Calculated properties

FeCo4Zn3 in P4/mmm; GGA-PBEsol; elastic constant C13 167.4 GPa; elastic constant C33 230.0 GPa; elastic constant C44 144.0 GPa; largest spin moment on one atom 2.698 μB; Poisson's ratio (Hill average) 0.311; longitudinal speed of sound in a polycrystal 5.788 km/s
Ca2HgPb in Fm-3m; GGA-PBEsol; calculated band gap 0.00 eV
K₂Au₂Se₃S in Amm2, orthorhombic; r²SCAN; formation energy -0.71 eV/atom
La2Ag2Al in Immm; HISS; volume 26.0 Å³/atom
sodium selenate in I-42m, tetragonal, on the lattice of Na2TeO4; v2-sregTM; calculated band gap 3.88 eV
Nb₆CN₅ in Amm2, orthorhombic; HSE; volume 11.4 Å³/atom
cesium calcium chloride in P4/mbm, tetragonal; r²SCAN; birefringence (extraordinary less ordinary index) 0.000
Ag₂Cu₂TiTe₄ in I-42m, tetragonal, +1.5% biaxial strain in the (001) plane; HSE (remark: without LO-TO splitting); highest zone-center phonon 274 cm-1
BaTaRuAs2 in I-4m2; mBEEF; volume 22.2 Å³/atom
YCo₃B₂ in P6/mmm, hexagonal, at 20 GPa; PET-OMat-S (machine-learned potential) (remark: without LO-TO splitting); highest zone-center phonon 695 cm-1
Mg₃Pt₆CoNi₂ in C2/m, monoclinic; HSE; density of states within about 0.4 eV of the Fermi level 0.258 states/eV per atom; spin polarisation near the Fermi level -16.49 %; largest spin moment on one atom 2.605 μB; energy of mixing from MgPt2Ni and MgPt2Co in the Cmmm structure -5.478 meV/atom
WIr4Al5 in P4/mmm; HSE; volume 13.6 Å³/atom
YSH in P6₃/mmc, hexagonal, -2% biaxial strain in the (11-20) plane; SCAN0; calculated band gap 3.77 eV
Pb₄CdTeSe₄ in I4/m, tetragonal; GFN1-xTB (tight binding); volume 26.8 Å³/atom
SnTaNbSO₅ in Cm, monoclinic; SevenNet-0 (machine-learned potential) (remark: doubtful: the cell and its end members may not have kept one structure); energy of mixing from SnTaNbO6 and SnTaNbS6 in the Cm structure 24.57 meV/atom
BaTiN₂ in I-42d, tetragonal, at 20 GPa; r²SCAN; static dielectric constant 16.5
ordered Mg₀.₁₂₅Zn₀.₈₇₅O in P3m1, trigonal, -3% biaxial strain in the (0001) plane; GGA-PBEsol (remark: without LO-TO splitting); highest zone-center phonon 573 cm-1
RbNaLi₂S₂ in P4mm, tetragonal; PET-OMat-S (machine-learned potential); lowest optical phonon at the zone centre (negative if imaginary) 79.46 cm⁻¹
WRu₃Si₄ in R3, rhombohedral; HSE; formation energy -0.61 eV/atom
Al₂In₃NAs₄ in Cm, monoclinic; MACE-MPA-0 (machine-learned potential); formation energy -0.27 eV/atom
Cs₃KAu₂P₂ in Pm, monoclinic; r²SCAN; lowest optical phonon at the zone centre (negative if imaginary) 30.44 cm⁻¹
BaMgBiF in P4/nmm, tetragonal; HSE; calculated band gap 1.54 eV [experiment: band gap = 0.9 eV (LaOAgS-type (1111) tetragonal, powder, diffuse reflectance)]
Sn₄ZnTe₅ in I4, tetragonal; DFT-LDA; density of states within about 0.2 eV of the Fermi level 0.149 states/eV per atom
RbGaO₂ in I-42d, tetragonal; GGA-PBEsol; calculated band gap 3.08 eV